DFT results

HgCd3Te4 [P-43m]; HSEsol; volume per atom: 34 Å3/atom
Po2S [R3m]; r2SCAN+rVV10; volume per atom: 32 Å3/atom
Ti2O3Cl2 [I213]; r2SCAN; volume per atom: 31 Å3/atom
Cs$_2$CdI$_4$ [I-42m]; r2SCAN; volume per atom: 51 Å3/atom [measured: Cs2CdI4 (P21/m): volume 48.51 Å³/atom (diffraction)]
LiLa2MnO6 [P-1]; r2SCAN; volume per atom: 11 Å3/atom
TiMnCo3Sn2 [R-3m]; r2SCAN; volume per atom: 15 Å3/atom
Mg$_2$PtSi [P6$_3$/mmc]; PBE; volume per atom: 17 Å3/atom [measured: volume 16.73 Å³/atom (diffraction)]
ordered CsI$_{0.5}$Br$_{2.5}$ [P2$_1$/m]; r2SCAN+rVV10; volume per atom: 39 Å3/atom